r²SCAN+rVV10 predicts that K3AuS13 in P2/c has a principal EFG component V_zz at the Au site of 19.1 ×10²¹ V/m², an Au quadrupolar asymmetry parameter η_Q of 0.07, an Au quadrupolar coupling constant C_Q (absolute value) of 253 MHz and a position of the highest-frequency peak in the gold NQR spectrum of 127 MHz.
DFT-r2SCAN predicts that the 193Ir Mössbauer spectrum of IrPS in Pca21 has a Mössbauer quadrupole splitting of iridium of -0.61 mm/s, a principal EFG component V_zz at the Ir site of -3.78 ×10²¹ V/m² and an Ir quadrupolar asymmetry parameter η_Q of 0.53.
r²SCAN + spin-orbit coupling gives NiMn2Te4 in C2/m a m_L(Ni) with the spin axis along [0.49 0 1] of 0.069 μB, a m_L(Mn) with the spin axis along [0.49 0 1] of 0.050 μB, a m_L(Ni) with the spin axis along [−0.57 0 1] of 0.053 μB and a m_L(Mn) with the spin axis along [−0.57 0 1] of 0.047 μB.
DFT-r2SCAN predicts that Ni2Rh4IrPt in P4/mmm has a principal EFG component V_zz at the Pt site of -2.59 ×10²¹ V/m² and a Pt quadrupolar asymmetry parameter η_Q of 0.00.
r²SCAN + spin-orbit coupling gives TiCrRh6 in P4/mmm a local orbital moment on Cr for spin quantisation along the c axis of 0.004 μB and an orbital magnetic moment of chromium with spins along the a axis of 0.006 μB.
HSE06 + spin-orbit coupling gives electrons in La2MgSnO6 in R-3 a max. power factor/τ (Seebeck magnitude ≥ 100 μV/K, T = 300 K) of 3.5 ×10¹⁰ W/(m K² s) and a max. power factor/τ (Seebeck magnitude ≥ 100 μV/K, T = 600 K) of 20 ×10¹⁰ W/(m K² s).
r²SCAN+rVV10 with HSE06 band edges gives the tetragonal Bi2OS2 (001)/cubic CsH (100) interface a VBO (Bi2OS2 relative to CsH) of -0.16 eV and a CBO (Bi2OS2 relative to CsH) of -2.72 eV.
DFT-r2SCAN predicts that Ba3Ir(CN)3 in P63/m (at 300 K) has a percentage share of four-phonon interactions in the scattering of heat-conducting phonons of 19 and a coherences' conductivity κ_C as a percentage of total lattice thermal conductivity of 6.
r²SCAN + spin-orbit coupling predicts that PbTe2 in Pa-3 (remark: The undoped crystal's own electrons and holes change the coefficient by 10 μV/K or more up to 10¹⁹ per cm³ at 300 K, up to 10²⁰ at 600 K and up to 10²¹ at 900 K, and the second set's often at heavier doping and lower temperature too. Those values, of which some even have their sign reversed, hang on the gap, and on giving electrons and holes the same relaxation time. r2SCAN can close a real gap. HSE06 gives these bands no gap) has an intrinsic carrier conc. (T = 300 K) of 3.7e+18 per cm³.
DFT-r2SCAN predicts that the 193Ir Mössbauer spectrum of Sc5IrAu4 in P4/mmm has a Mössbauer quadrupole splitting of iridium of -0.30 mm/s, a principal EFG component V_zz at the Ir site of -1.97 ×10²¹ V/m² and an Ir quadrupolar asymmetry parameter η_Q of 0.00.
Experimentally, Sr2CuGaO3S (P4/nmm) has a band gap of 2.43 eV (powder, diffuse reflectance). GW (G0W0@r²SCAN) predicts that Sr2CuGaO3S in P4/nmm has a calculated energy band gap of 2.47 eV.
DFT-r2SCAN predicts that the 193Ir Mössbauer spectrum of SrIr2In3 in Cmcm has a Mössbauer quadrupole splitting of iridium of -2.49 mm/s, a principal EFG component V_zz at the Ir site of -16.0 ×10²¹ V/m² and an Ir quadrupolar asymmetry parameter η_Q of 0.23.
DFT-r2SCAN gives the 197Au Mössbauer spectrum of Ti4AuGeC2 in P-6m2 a Mössbauer quadrupole splitting of gold of -3.76 mm/s, a principal EFG component V_zz at the Au site of -35.5 ×10²¹ V/m² and an Au quadrupolar asymmetry parameter η_Q of 0.00.
r²SCAN + spin-orbit coupling gives LiCo6P4 in P-6m2 a MAE/V of 0.050 MJ/m³ and a MAE of 0.013 meV per magnetic atom.
DFT-r2SCAN gives Ti2FeIr2AuAl2 in P-4m2 a principal EFG component V_zz at the Au site of 5.41 ×10²¹ V/m², an Au quadrupolar asymmetry parameter η_Q of 0.00, an Au quadrupolar coupling constant C_Q (absolute value) of 71.6 MHz and a position of the highest-frequency peak in the gold NQR spectrum of 35.8 MHz.
r²SCAN + spin-orbit coupling predicts that Ni8Ir2Ge in C2/m has a m_L(Ir) with the spin axis along [0.72 0 1] of 0.063 μB and a m_L(Ir) with the spin axis along [−0.18 0 1] of 0.087 μB.
DFT-r2SCAN gives Fe2PdAu in P4/mmm a principal EFG component V_zz at the Au site of 3.21 ×10²¹ V/m², an Au quadrupolar asymmetry parameter η_Q of 0.00, an Au quadrupolar coupling constant C_Q (absolute value) of 42.5 MHz and a position of the highest-frequency peak in the gold NQR spectrum of 21.3 MHz.
r²SCAN+rVV10 predicts that HgSb2 in I41/amd has a principal EFG component V_zz at the Hg site of 11.3 ×10²¹ V/m², a Hg quadrupolar asymmetry parameter η_Q of 0.00, a Hg quadrupolar coupling constant C_Q (absolute value) of 106 MHz and a position of the highest-frequency peak in the mercury NQR spectrum of 52.9 MHz.
DFT-r2SCAN predicts that the 197Au Mössbauer spectrum of SrAuZn2Si in I4mm has a Mössbauer quadrupole splitting of gold of -2.00 mm/s, a principal EFG component V_zz at the Au site of -18.8 ×10²¹ V/m² and an Au quadrupolar asymmetry parameter η_Q of 0.00.
As measured, LaNiO3 (R-3c) has a Curie-Weiss temperature of -5 K (fit with temperature-independent susceptibility). DFT-r2SCAN predicts that LaNiO3 in I4/mcm has a T_MFA of 781 K and a Weiss constant θ of 775 K.
r²SCAN with HSE06 band edges predicts that an In self-interstitial in Ra2In2O5 in Ima2 (under the most favorable growth conditions for the defect) (remark: further charges may be stable) has a charge-state +1 formation energy (E_F at the VB maximum) of 0.56 eV.
DFT-r2SCAN gives the 193Ir Mössbauer spectrum of Ni2IrZn8 in C2/m a Mössbauer quadrupole splitting of iridium of -1.63 mm/s, a principal EFG component V_zz at the Ir site of -10.5 ×10²¹ V/m² and an Ir quadrupolar asymmetry parameter η_Q of 0.16.
DFT-r2SCAN predicts that Mo2MnB2 in Immm has a universal anisotropy of 0.64.
r²SCAN + spin-orbit coupling predicts that Zr2FeP in P21/m has a m_L(Fe) with the spin axis along [1 0 −0.36] of 0.056 μB and an orbital magnetic moment of iron with spins along the b axis of 0.053 μB.